DFT results

NaLi2Ag2F5 (space group Imm2) was studied in HSE06@PBE, where its theoretical band gap equals 2.77 eV.
Within PBEsol, WMn (space group Cmmm) is found to have a lattice constant a of 3.099 Å, a lattice constant b of 4.281 Å, a lattice constant c of 4.053 Å, a density of 14.75 g/cm³, a mean distance to the nearest neighbour of 2.551 Å and a shortest distance between two atoms of 2.551 Å.
Within PBEsol, a Zn_Ge center (next to 2 Ir and 2 Pd) in La2Pd3IrGe4 (space group P4mm) (25% Zn) is found to have a density of states within about 0.4 eV of the Fermi level of 0.634 states/eV per atom.
Within PBE, fluorite-type cobalt disilicide (space group Fm-3m) is found to have a volume of 12.8 Å³/atom. Experimentally, it has a volume of 12.87 Å³/atom (diffraction).